hexagonal Ni-In-Bi compound Ni3In2Bi (P6/mmm, no. 191), P6/mmm chemical order, 67% hetero-pairs | DFT-PBEsol (remark: doubtful: a label or description may not fit the structure that was computed) | density of states within about 0.4 eV of the Fermi energy 0.668 states/eV per atom | energy relative to the P-6m2 ordering 17.92 meV atom⁻¹
rhombohedral zirconium titanium palladium silicide (ZrTiPd2Si2) (R3m, no. 160), ε_biax = +1.6% in the (11-20) plane | DFT-HSE06 | absorption edge at α = 10 μm⁻¹ 1.946 eV | reflectance (589 nm) 50.57 % | index of refraction n for 589 nm light 5.660 | extinction coefficient κ (λ = 589 nm) 1.204 | index of refraction n for 193 nm light 2.050 | extinction coefficient κ (λ = 193 nm) 2.170
hexagonal strontium tantalum oxide (SrTa4O11) (P6322, no. 182), +2% [1-100] uniaxial strain | DFT-r2SCAN | unit cell dimension a 6.348 Å | c-axis length 12.35 Å | density ρ 7.742 g cm⁻³ | nearest-neighbor distance averaged over all atoms 2.004 Å | min. Sr–1NN distance 2.520 Å | maximum first-shell bond length around strontium 2.673 Å; vs experiment: unstrained SrTa4O11 (P6322): a = 6.254, c = 12.332 Å (295 K, diffraction)
rhombohedral Rb3KIn4Bi4H4 (R3m, no. 160) | PET-OMAD-S (machine-learned potential) | bulk elastic modulus 19 GPa